Calculated properties

We ran PBE on monoclinic silicon dioxide (SiO₂) in C2/c (-1.6% biaxial strain in the (010) plane) and found that its longest O–neighbour distance in the first coordination sphere is 1.639 Å and its strain perpendicular to the (010) plane is -0.582 %. When orthorhombic MnCoPdNi in Pmmm (+1% biaxial strain in the (001) plane) is calculated with LDA, the calculated band gap is 0.0 eV. We ran rSCAN on EuGe2-type calcium disilicide in P3̄m1 (remark: doubtful: it includes the strain energy of another functional's geometry) and found that its formation energy is -0.4 eV atom⁻¹. Measurements on CaSi2 (R-3m) find a formation enthalpy of -0.392 eV per atom (give or take 0.017, at 298 K, from vapour pressures by Knudsen effusion). When cubic Ni₂AuGe in Fm3̄m is calculated with MACE-MPA-0 (machine-learned potential), the C11 is 150.1 GPa, the C12 is 161.2 GPa and the C44 is -23.45 GPa. When orthorhombic dicesium trisulfide (Cs₂S₃) in Cmc2₁ is calculated with LDA, the orientationally averaged effective hole mass (harmonic average) is 2.378 m₀. We ran r2SCAN on orthorhombic Li₇Pb₂ in Cmmm (+1.5% uniaxial strain along [100]) and found that its lattice parameter a is 10.19 Å, its cell length b is 13.86 Å, its c-axis lattice parameter is 4.740 Å, its D_calc is 4.594 g/cm³, its average nearest-neighbour interatomic distance is 2.783 Å and its shortest bond length from Li to its first coordination sphere is 2.727 Å. Experiment gives unstrained Li7Pb2 (hexagonal, P321) a density of 4.53 g/cm³ (helium displacement densitometer). When rhombohedral MgZnO₂ in R3̄m (-2% biaxial strain in the (0001) plane) is calculated with mBJ, the electron effective mass m* is 0.40 m₀. When tetragonal Ba₂SbTaO₆ in P4/mmm is calculated with MACE-MPA-0 (machine-learned potential), the softest optical mode frequency at q = 0 (negative if unstable) is -150.0 cm⁻¹.